Calculated properties

compound	symmetry	system	theory	remark	result	observed
LaMnSbO6	P312	(11-20) surface, 10.2 Å film	vdW-DF-cx	-	electron affinity χ 4.86 eV	-
V2NiRu7Si6	Fmm2	-	PET-OMat-S (machine-learned potential)	-	compression modulus 229 GPa	-
(010) Co2Ge3 surface	C2/c	4.9 Å slab	r²SCAN	-	theoretical bandgap 0.00 eV	-
Na2CS3	C2/c	neutral Li_i, relative to the pure elements, supercell of 36 atoms	LDA	doubtful: it includes the strain energy of another functional's geometry	E_f -0.96 eV	-
Sr3CaZn2	P4mm	-	r²SCAN	-	lattice parameter along the a axis 3.890 Å; c lattice constant 14.09 Å; density 3.377 g/cm^3; avg. NN distance r_NN 3.302 Å; shortest interatomic distance d_min 3.206 Å	-
Rh5Si3	Pbam	-	rMS-RPBEl	doubtful: it includes the strain energy of another functional's geometry	formation enthalpy -0.78 eV atom⁻¹	-
BaCaAu2	Fm-3m	neutral Ca_Au, 32-site supercell	r²SCAN	-	avg. 1NN radial relaxation around the defect (+ outward, − inward) 0.204 Å; displacement d_max of the most displaced host atom 0.333 Å	-
LaY2O4I	P4/mmm	-	HSE06	-	theoretical bandgap 3.41 eV	-
Sr2Cu3Al6	P-62m	(10-10) surface, 13.4 Å film	HSE06	-	WF 2.91 eV	-
Ni2GeO4	Fd-3m	Fe_Ge, 1 of 4 replaced	LDA+U	-	net spin magnetisation per cell 20 μ_B; maximum spin magnetic moment on a single atom 4.103 μ_B	-
TiRhPdGa	I-4m2	In_Ga, 1 of 8 replaced	r²SCAN	-	substitutional energy 0.65 eV	-
CsInBr3	Fm-3m	-	HSE06	-	formation enthalpy -1.39 eV atom⁻¹	-
BaAs3	C2/m	-	rVV10	doubtful: it includes the strain energy of another functional's geometry	formation enthalpy -0.61 eV atom⁻¹	-
Ba2MgZn3Al4	P-4m2	neutral Al_i, relative to the pure elements, supercell of 30 atoms	HSE06	doubtful: it includes the strain energy of another functional's geometry	E_f 0.37 eV	-
Na2SrCoO4	I-4	-	PET-OMat-S+D3(BJ) (machine-learned potential)	-	average volume per atom 13.2 Å3/atom	-
Cu2SiTe3	Cc	-	PBEsol	-	formation enthalpy -0.04 eV atom⁻¹	-
(001) Au5Ag6Sn surface	Immm	18.4 Å slab	HSE06	doubtful: it includes the strain energy of another functional's geometry	surface energy γ 0.95 J m⁻²	-
SmOF	Pnma	(001) surface, 6.8 Å film	r²SCAN	doubtful: the cell isn't fully relaxed	magnetization M 1.67 μ_B/atom	-
Ga7P2As5	I-4m2	Te substituting for As (site 3 of 3), 1 in 10	r²SCAN	doubtful	substitutional energy 1.47 eV	-
Ga5As3Se3	Pmm2	-	LDA	-	theoretical bandgap 0.25 eV	Ga2.5As1.5Se1.5 (alloy, sphalerite, F-43m): band gap = 1.6 eV (conductivity and Hall vs temperature)
Cs2TaBr4I2	I4/mmm	-	PBEsol	-	stiffness matrix element C44 8.32 GPa; maximum zone-centre vibrational frequency of the computational cell 201.9 cm⁻¹; Poisson's ratio (Voigt–Reuss–Hill average) 0.262; polycrystalline longitudinal sound velocity 1.978 km s⁻¹; aggregate shear-wave velocity V_S 1.123 km s⁻¹; Debye temperature derived from elastic moduli 112.4 K	-
RbZn2BO3Br2	R32	neutral Zn_Br, 36-site supercell	HSE06	-	theoretical largest eigenvalue gap in the neighborhood of the Fermi level 2.853 eV; theoretical occupied-unoccupied gap 1.384 eV; net spin magnetisation per cell 1 μ_B; maximum spin magnetic moment on a single atom 0.147 μ_B	undoped RbZn2BO3Br2 (R32): optical gap = 5.79 eV (UV absorption edge)
RbKCdO2	I4mm	-	SevenNet-l3i5 (machine-learned potential)	-	compression modulus 24 GPa	-
(110) ZrAuGa surface	F-43m	8.8 Å slab	PBEsol	-	WF 3.94 eV	-
MgCu2In	Fm-3m	-	HSE06	-	theoretical bandgap 0.00 eV	-
Rb2KAs	P63/mmc	-	rMS-RPBEl	-	theoretical direct band gap 0.489 eV	-
CsB3H8	Cmcm	Si substituting for B (5-fold site), 1 in 18	r²SCAN	-	theoretical largest eigenvalue gap in the neighborhood of the Fermi level 3.118 eV; theoretical occupied-unoccupied gap 1.191 eV	-
Ta2NbMoCo8	P3m1	neutral Co vacancy (site 3 of 4), 36-atom cell, from the pure elements	MACE-MPA-0 (machine-learned potential)	-	E_f 2.23 eV	-
Ni6In2SnSb	Pmm2	neutral V_Ni (next to 2 In, 6 Ni, 2 Sb and 1 Sn), 30-site supercell	r²SCAN	-	DOS within ~0.4 eV of E_F 0.573 states/eV per atom	-
VPt3Zn2	P4/mmm	-	HSE06	-	DOS within ~0.2 eV of E_F 0.381 states/eV per atom	-
W3TaNb2Pt6	C2/m	-	PET-OMat-S (machine-learned potential)	-	formation enthalpy -0.42 eV atom⁻¹	-
InGaAs2	Pmm2	Al substituting for In (site 1 of 2), 1 in 6	vdW-DF2	-	substitutional energy -0.88 eV	-